First-principles data

Crystal  Symmetry  Case  Theory  Remark  Result  experimental value
CaBeAsP  P21/m  wavelength: 248  HSE06 with independent particles, at long wavelengths  -  zero-frequency refractive index n(0) from HSE06 bands in the IPA 3.07; static birefringence Δn (HSE06, IPA) 0.250  -
orthorhombic NaYSnTe3  #44  temperature: 300  r²SCAN+rVV10  -  c-axis phonon thermal conductivity κ_ph at T = 300 K (Boltzmann transport equation, r²SCAN meta-GGA) 0.90 W/m-K  -
monoclinic Y5ScN6  #12  -  hybrid DFT (HSE06)  -  average volume per atom 14.0 Å³/atom  -
Ag2Hg2InAsSe6  Cm  (010) surface  r²SCAN+rVV10  -  E_surf 0.25 J/m^2  -
tetragonal NbWSi4  #123  -  DFT (r2SCAN)  -  magnetization M 0.00 μB per atom  -
LaAl3Si3  R-3  -  HSEsol  -  enthalpy of formation -0.24 eV atom⁻¹  -
monoclinic SrAl4O7  #15  -  DFT (r2SCAN)  without LO-TO splitting  top zone-centre optical mode 962 cm^-1  -
Ac3Os  P6322  -  DFT (r2SCAN)  -  average volume per atom 40.1 Å³/atom  -
MgFeTi4O10  Amm2  -  r²SCAN+U  -  mean free path at which the normalized cumulative κ_ph reaches 0.5 at 300 K in r²SCAN+U BTE calculations 58.7 nm; four-phonon scattering fraction for heat-carrying modes at 300 K from the Boltzmann transport equation with r2SCAN+U 6.9 %; r2SCAN+U lattice thermal conductivity divided by linear CTE at 300 K 1.23 MW/m  -
tetragonal BiSb  #107  -  G0W0 from r²SCAN  -  inelastic lifetime τ of 2 eV electrons in the G0W0 approximation 19.4 fs; G0W0 electron inelastic mean free path at 2 eV 29.6 nm; G0W0 electron inelastic mean free path at 5 eV 2.7 nm; inelastic lifetime τ of 2 eV holes in the G0W0 approximation 13.9 fs; inelastic scattering length of holes at 2 eV in the G0W0 approximation 15.1 nm  -
trigonal Pt3B8S14  #147  -  r²SCAN+rVV10  -  bulk modulus K 49 GPa  -
Bi-II  -  -  r²SCAN+rVV10  -  average volume per atom 33.2 Å³/atom  Bi (R-3m): volume 35.39 Å³/atom (diffraction)
tetragonal ordered Ta0.5Nb0.5Zn2Ga  #123  (112) surface  DFT (r2SCAN)  -  work function Φ 4.65 eV  -
orthorhombic CuAuSc2S4  #26  -  r²SCANh  -  calculated minimum direct band gap 2.34 eV; crystal density 5.04 g/cm^3  -
orthorhombic Hf2BeSi  #38  (001) surface  DFT (r2SCAN)  -  E_surf 2.05 J/m^2  -
tetragonal Cd2AuGaTe4  #121  temperature: 300, bands: hse06, carriers: electrons, doping: 19  strained cells' levels (r²SCAN, without spin-orbit coupling)  -  CBM deformation potential E_def 6.1 eV  -
t-HfO2  -  -  DFT (PBEsol)  -  bulk modulus K 202 GPa  HfO2 (PbCl2 type, Pnma): bulk modulus 340 GPa
monoclinic KAcO2  #14  temperature: 300  Boltzmann equation in PET-MAD, on a structure that the potential relaxed and DFT didn't  -  isotropic average of the lattice thermal conductivity κ_l at 300 K from MLP-based BTE calculations 2.37 W/m-K; BTE-calculated κ_latt in the direction of easiest heat flow at 300 K (ML interatomic potential) 2.93 W/m-K; κ_L along the lowest-κ direction at 300 K (MLIP, BTE) 1.76 W/m-K; ratio of largest to smallest principal lattice thermal conductivity at 300 K from the phonon Boltzmann equation with a machine-learnt potential 1.66; Tr(κ_L)/3 of the isotope-pure crystal at 300 K from the phonon Boltzmann equation with an ML interatomic potential 2.37 W/m-K; MLIP-predicted mean relative line width of the phonon modes at 300 K from the Peierls-Boltzmann equation 3.40 %  -
PtSiS  Pca21  -  hybrid DFT (HSE06)  -  average volume per atom 16.1 Å³/atom  -
monoclinic TaTe2  #12  -  r²SCAN+rVV10  -  bulk modulus K 41 GPa  -
orthorhombic SrNb2Se4  #57  temperature: 600, bands: hse06, carriers: holes, doping: 19  AMSET without the carriers' screening of phonons (r²SCAN's bands fitted to HSE06's, with spin-orbit coupling)  -  μ_p at 600 K from AMSET 36 cm2/V·s; AMSET hole mobility along the second-best axis at 600 K 41 cm2/V·s; POP share of the total hole scattering rate at 600 K (pure crystal) 93 %; inverse hole lifetime due to polar phonons in the impurity-free crystal at 600 K 74.7 per ps; hole mobility at p = 10¹⁹ cm⁻³ and 600 K (AMSET) 29 cm2/V·s; AMSET electrical conductivity at 600 K for a hole concentration of 10¹⁹ cm⁻³ 46 S/cm  -
rhombohedral Bi2MgTiO6  #146  -  HSEsol  -  enthalpy of formation -2.16 eV atom⁻¹  -
cubic Ir2Si  #225  (100) surface  DFT (r2SCAN)  -  E_surf 2.29 J/m^2  -
trigonal La4MgW8O27  #165  -  r²SCANh  -  enthalpy of formation -2.67 eV atom⁻¹  -